Q: What does PET-MAD-S 1.6 (machine-learned potential) give for Ti2MoNbC4 (P4mm) (remark: without LO-TO splitting)?
A: The highest Γ-point phonon frequency is 632 1/cm.

Task: estimate the r2SCAN result for RbHgInBr6 (P312) (remark: without LO-TO splitting).
Answer: highest Γ-point phonon frequency 180 1/cm

Task: estimate the EAM (force field) result for Ti2Pd3 (C2/m) (remark: without LO-TO splitting).
Answer: highest Γ-point phonon frequency 267 1/cm

Q: What does HSE06+D3 give for AsSeCl (P3m1) (at 3 GPa) (remark: without LO-TO splitting)?
A: The highest Γ-point phonon frequency is 300 1/cm.

Q: What does PBEsol give for Zr3GeO8 (I-42m) (+0.75% shear deformation between [001] and [110]) (remark: without LO-TO splitting)?
A: The highest Γ-point phonon frequency is 736 1/cm.

Task: estimate the r2SCAN result for ordered Si0.5Ge0.5 (P-6m2) (+1.2% shear deformation between [0001] and [11-20]) (remark: without LO-TO splitting).
Answer: highest Γ-point phonon frequency 468 1/cm
Measurements on Si0.5Ge0.5 (diamond-type random alloy, Fd-3m) find a highest zone-centre phonon of 490 cm⁻¹ (film, 300 K, Raman scattering).

Task: estimate the HSE06 result for CaIrSn (P4/nmm) (remark: without LO-TO splitting).
Answer: highest Γ-point phonon frequency 208 1/cm

Task: estimate the PBEsol result for Cs3Ag2Cl2Br3 (I4/mmm) (+2% uniaxial strain along [110]) (remark: without LO-TO splitting).
Answer: highest Γ-point phonon frequency 196 1/cm